PET-OMat-S (machine-learned potential) run on SnAu3 [I4/mmm] finished: cell volume per atom = 19.6 Å³ per atom
PBE+D3(BJ) run on HfSnO4 [P-3m1] finished: cell volume per atom = 13.8 Å³ per atom
DFT (PBEsol) run on CaTaFe4 [F-43m] finished: cell volume per atom = 13.6 Å³ per atom
DFT (r2SCAN) run on W2GeSiO8 [Imm2] finished: cell volume per atom = 9.9 Å³ per atom
PBE+D3 run on Cd2SSe [P3m1] finished: cell volume per atom = 26.9 Å³ per atom
rSCAN run on Li4RhH4 [I4/m] finished: cell volume per atom = 8.9 Å³ per atom [lab value: volume = 9.18 Å³/atom (diffraction)]
r2SCAN+D3(BJ) run on defect chalcopyrite CdGa2Te4 finished: cell volume per atom = 32.0 Å³ per atom [lab value: volume = 31.32 Å³/atom (diffraction)]
PET-OMat-S (machine-learned potential) run on InGa4AsSb4 [R3m], +1% isotropic strain within the (0001) plane finished: cell volume per atom = 30.5 Å³ per atom
PBE+D3(BJ) run on MoWS4 [Cm] finished: cell volume per atom = 17.3 Å³ per atom
r2SCAN+rVV10 run on WVSi2 [Pmm2], +1.2% isotropic strain within the (010) plane finished: cell volume per atom = 13.9 Å³ per atom
DFT (PBEsol) run on Fe2P [P-62m], FM state finished: cell volume per atom = 10.7 Å³ per atom [lab value: Fe2P (P-62m): volume = 11.46 Å³/atom (diffraction)]
DFT (PBEsol) run on GeHf2O6 [C222] finished: cell volume per atom = 21.7 Å³ per atom
DFT (PBE) run on Zr3Ni5Si8 [Pmm2], under an applied pressure of 2 GPa finished: cell volume per atom = 13.9 Å³ per atom
PBE+D3(BJ) run on NbMoS3Se [P3m1], under an applied pressure of 6 GPa finished: cell volume per atom = 17.0 Å³ per atom
PET-OMat-S (machine-learned potential) run on Cs2PbSnI6 [P4/m] finished: cell volume per atom = 49.7 Å³ per atom
PET-OMat-S (machine-learned potential) run on AuCuAl4 [Cccm] finished: cell volume per atom = 16.3 Å³ per atom